| Crystal | Space group | System | Functional | Result | measured |
|---|---|---|---|---|---|
| antifluorite dipotassium monosulfide | - | at the r2SCAN+rVV10 geometry | DD-RSH-CAM | calculated least direct gap 5.10 eV | - |
| rock-salt potassium bromide | - | - | B3LYP | static permittivity 5.5 | static permittivity 4.9 |
| Ba6BiB3S12 | P2_1/c | - | r²SCAN0 | lattice constant a 12.973 Å; lattice constant b 21.188 Å; lattice constant c 8.479 Å; cell angle β 101.86 degrees | - |
| CeRh3 | Pm-3m | - | HSE06+D3 | net moment 0.00 μB/atom | - |
| gadolinium ferroborate | R32 | - | DFT (PBEsol) | elastic constant C33 197 GPa; elastic constant C44 40.7 GPa; elastic constant C66 59.7 GPa | - |
| double perovskite barium nickel tungstate | - | - | r2SCAN meta-GGA | calculated least direct gap 3.09 eV | band gap 3.2 eV (powder, UV-visible diffuse reflectance) |
| hafnium germanate | I4_1/a | - | r²SCANh | lattice constant a 4.844 Å; lattice constant c 10.491 Å | a = 4.849 Å (scheelite, X-ray diffraction) |
| wurtzite indium mononitride | P6_3mc | - | r²SCAN0 | elastic constant C33 250 GPa; elastic constant C44 57.5 GPa; elastic constant C66 63.2 GPa | InN (P63mc): C33 265 GPa (film, grazing-incidence inelastic x-ray scattering), C44 55 GPa (film, grazing-incidence inelastic x-ray scattering), C66 58 GPa (film, grazing-incidence inelastic x-ray scattering) |
| Zn2MoO4(TeO3) | P2_1 | - | BLYP | volume 15.8 Å³/atom | volume 14.14 Å³/atom (293 K, diffraction) |
| sodium hydride | Fm-3m | - | r2SCAN meta-GGA | lattice constant a 4.779 Å | a = 4.879 Å (fcc) |
| kotoite-type trimagnesium diborate | - | - | r²SCAN+D4 | volume 9.2 Å³/atom | volume 9.29 Å³/atom (diffraction) |
| hexagonal PtPb | - | - | PET-OMATPES (a learned potential that was trained on r²SCAN), at its own relaxed structure and not DFT's | volume 22.4 Å³/atom | volume 21.49 Å³/atom (diffraction) |
| titanite-type CaSi2O5 | C2/c | - | RPBE | isotropic shear modulus 76.8 GPa; isotropic Young's modulus 197 GPa; isotropic Poisson's ratio 0.282; elastic constant C11 218 GPa; elastic constant C12 78.8 GPa; elastic constant C13 77.4 GPa | - |
| CuAl2O4 | Fd-3m | - | B3LYP | lattice constant a 8.137 Å | a = 8.086 Å (cubic spinel, 298 K) |
| pentasilver orthoperiodate | R-3c | - | HSE06 hybrid DFT | calculated band gap 1.12 eV | band gap 1.4 eV (optical) |
| gamma-CuBr | F-43m | - | MS2 | isotropic shear modulus 11.2 GPa; isotropic Young's modulus 31.1 GPa; isotropic Poisson's ratio 0.393; elastic constant C11 56.8 GPa; elastic constant C12 44.3 GPa; elastic constant C13 44.3 GPa | C11 43.5 GPa, C12 34.9 GPa |
| PtHg2 | P4/mmm | - | optB88-vdW | longitudinal speed of sound 2.89 km/s; transverse speed of sound 1.30 km/s; Debye temperature 150 K | Debye temperature 167 K (tetragonal, 199Hg Mössbauer recoil-free fraction) |
| thallous telluride | C2/c | - | rVV10 | lattice constant a 16.130 Å; lattice constant b 9.187 Å; lattice constant c 31.873 Å; cell angle β 101.02 degrees | - |
| Ni3Sn-type Sc3In | - | - | optB86b-vdW | lattice constant a 6.351 Å; lattice constant c 5.170 Å | a = 6.421, c = 5.183 Å (D0_19) |
| rhombohedral cesium tribromogermanate | R3m | at the r2SCAN+rVV10 geometry | G0W0 from r²SCAN | calculated least direct gap 2.20 eV | - |
| Li2In2SiSe6 | Cc | - | MS2 | calculated least direct gap 1.92 eV | band gap 2.54 eV (powder) |
| Pb7Bi4Se13 | C2/m | - | r²SCAN+D4 | volume 29.4 Å³/atom | volume 28.43 Å³/atom (100 K, diffraction) |
| KTP-type RTP | - | - | r²SCAN0 | energy of formation -2.91 eV/atom | - |
| Ba5Ta4O15 | P-3m1 | - | RPBE | calculated least direct gap 3.26 eV | - |